Calculations on ilmenite-type MgSnO<sub>3</sub> (-1.5% biaxial strain in the (0001) plane, other dimensions held) with SevenNet-0+D3(BJ) (machine-learned potential) yield an E<sub>strained</sub> − E<sub>unstrained</sub> of 6.403 meV per atom and a direction-averaged in-plane stress σ<sub>ip</sub> (positive for tension) of -6.163 GPa.

With MACE-MPA-0 (machine-learned potential), we obtain for ordered Ta<sub>0.5</sub>Nb<sub>0.5</sub>W (P2/m) (remark: without LO-TO splitting) a highest phonon wavenumber at q = 0 (without LO–TO splitting) of 224 cm-1.

With GGA-PBE, we obtain for rorisite (CaFCl) (+1.2% biaxial strain in the (100) plane) a static dielectric constant of 12.9.

Calculations on Ni<sub>3</sub>Fe intermetallic (Pmmn) with GGA-PBE yield a DOS within ~0.2 eV of E<sub>F</sub> of 0.901 states/eV per atom, a spin polarization near E<sub>F</sub> of -63.15 % and a largest local magnetic moment (spin contribution) of 2.809 Bohr magnetons. In experiments on Ni3Fe (phase not stated), the ordered moment is 2.91 μB (for Fe).

Calculations on L21 AuCuZn<sub>2</sub> with SCAN yield a DOS within ~0.2 eV of E<sub>F</sub> of 0.234 states/eV per atom and a mean magnitude of the group velocity on the Fermi surface of 14.01 10⁵ m/s.

With PET-OMat-S (machine-learned potential), we obtain for an ultrathin sheet of GeSnS<sub>2</sub>Se<sub>2</sub> a softest optical mode frequency at q = 0 (negative if unstable) of 70.00 cm-1.

With r²SCAN, we obtain for cubic PbHfO<sub>3</sub> a computed band-gap energy of 2.91 eV. In experiments on PbHfO3 (perovskite, Pbam), the band gap is 3.4 eV (optical measurement).

Calculations on a sheet of Y2C2IBr with GGA-PBEsol (remark: doubtful: it includes the strain energy of another functional's geometry) yield an E<sub>f</sub> of -1.11 eV atom⁻¹.

With GGA-PBE, we obtain for SrGe2 (P-3m1) a volume per atom of 26.0 Å³ per atom. Experimentally, it has a volume of 25.11 Å³/atom (diffraction).

With HSE06@PBE, we obtain for InAl3NAs3 (Cm) a computed smallest direct gap of 1.160 eV.

With PBE+D3(BJ), we obtain for TaAsCl (R3m) (at 2 GPa) a volume per atom of 18.6 Å³ per atom.

With GGA-PBE, we obtain for TiSiC<sub>2</sub> (P3m1) (+1.2% biaxial strain in the (0001) plane) a cell length a of 3.288 Å, a cell parameter along the c axis of 5.086 Å, a crystal density of 3.486 g/cm³, an average nearest-neighbor distance of 1.930 Å, a smallest first-neighbour distance of silicon of 1.887 Å and a first-shell Si bond distance (max.) of 1.961 Å.

With GGA-PBEsol, we obtain for rutile SnO2 (P42/mnm) (+2% biaxial strain in the (001) plane) a cell length a of 4.869 Å, a cell parameter along the c axis of 3.175 Å, a crystal density of 6.652 g/cm³, an average nearest-neighbor distance of 2.072 Å, a smallest first-neighbour distance of oxygen of 2.072 Å and a first-shell O bond distance (max.) of 2.110 Å. When unstrained SnO2 (cassiterite, P42/mnm) is measured, the density is 6.99 g/cm³ (gem-quality mineral). When unstrained SnO2 (rutile, P42/mnm) is measured, a = 4.74, c = 3.188 Å.

With GW (G0W0 from PBE), we obtain for HfZrO4 (Cmmm) (+1.6% uniaxial strain along [001]) a computed band-gap energy of 5.24 eV.

With r²SCAN, we obtain for Zr<sub>2</sub>HfCN<sub>2</sub> (P3m1) (remark: doubtful: it includes the strain energy of another functional's geometry) an E<sub>f</sub> of -1.74 eV atom⁻¹.

Calculations on MgZrO<sub>3</sub> (magnesium zirconium oxide) (Cm) (-3.6% biaxial strain in the (001) plane, other dimensions held) with GGA-PBE (remark: doubtful) yield an electron effective mass of 1.39 m₀.